Simulation summary

compound  symmetry  method  volume after relaxation with a machine-learning interatomic potential instead of DFT [A^3/atom]  energy of formation ΔE_f from a machine-learned interatomic potential at the geometry optimized with that potential rather than DFT [eV/atom]  machine-learned force field energy above the hull of competing phases (MLFF-optimised geometry, not optimised by DFT) [meV atom⁻¹]  lab value
Tl2Nb2O7  I212121  a learned potential, on a structure that the potential relaxed and DFT didn't  13.56  -2.115  31  -
Ca5Si3C3  C2  a learned potential, on a structure that the potential relaxed and DFT didn't  21.23  -0.126  276  -
Ge4Re3Te3  Im-3m  a learned potential, on a structure that the potential relaxed and DFT didn't  18.82  0.085  168  -
Cs2PdTe2  Pbam  a learned potential, on a structure that the potential relaxed and DFT didn't  36.39  -0.960  -29  -
HoMgB4  Cmmm  a learned potential, on a structure that the potential relaxed and DFT didn't  10.59  -0.443  68  -
TaCuSi  I4/mmm  a learned potential, on a structure that the potential relaxed and DFT didn't  13.81  -0.401  15  -
GaAlO3  P63/mmc  a learned potential, on a structure that the potential relaxed and DFT didn't  9.39  -2.832  53  -
VClF2  Immm  a learned potential, on a structure that the potential relaxed and DFT didn't  16.98  -2.559  57  -
Tl4MgSe3  I4/mcm  a learned potential, on a structure that the potential relaxed and DFT didn't  26.42  -0.495  136  -
Zr2TiTe2  I4/mmm  a learned potential, on a structure that the potential relaxed and DFT didn't  23.89  -0.766  91  -
Ba2Te5F2  Cmcm  a learned potential, on a structure that the potential relaxed and DFT didn't  29.86  -1.744  135  -
platinum monogermanide  Cmcm  a learned potential, on a structure that the potential relaxed and DFT didn't  16.52  -0.178  292  PtGe (Pnma): volume = 16.14 Å³/atom (diffraction); PtGe (Pnma): formation enthalpy = -90.79 kJ/mol, or -0.4705 eV/atom (direct synthesis calorimetry)
Ba3GaN3HF  P-1  a learned potential, on a structure that the potential relaxed and DFT didn't  17.99  -1.234  43  -
Cu12Be3Si4  I-43d  a learned potential, on a structure that the potential relaxed and DFT didn't  11.29  -0.031  42  -
Au2Be3  P-4c2  a learned potential, on a structure that the potential relaxed and DFT didn't  12.54  0.016  155  -
Tl2In3  I-43d  a learned potential, on a structure that the potential relaxed and DFT didn't  28.85  0.141  143  -
BaPbGd2Ga2O8  P21  a learned potential, on a structure that the potential relaxed and DFT didn't  13.97  -2.786  45  -
PbPdO3  Fd-3m  a learned potential, on a structure that the potential relaxed and DFT didn't  13.23  -0.596  224  -
W2N3  P63/mmc  a learned potential, on a structure that the potential relaxed and DFT didn't  10.90  0.008  384  -
NaBi3S4  Pm-3m  a learned potential, on a structure that the potential relaxed and DFT didn't  24.20  -0.467  50  -
AlAsO4  P2/c  a learned potential, on a structure that the potential relaxed and DFT didn't  8.64  -2.316  23  AlAsO4 (P3121): volume = 13.68 Å³/atom (diffraction), formation enthalpy = -1431.1 kJ/mol (298.15 K)
BiNbMo4O16  Pma2  a learned potential, on a structure that the potential relaxed and DFT didn't  13.46  -1.963  71  -
Cu2Pd3O8  C2/m  a learned potential, on a structure that the potential relaxed and DFT didn't  10.85  -0.478  65  -
Fe5RhB2  Amm2  a learned potential, on a structure that the potential relaxed and DFT didn't  10.32  -0.154  52  -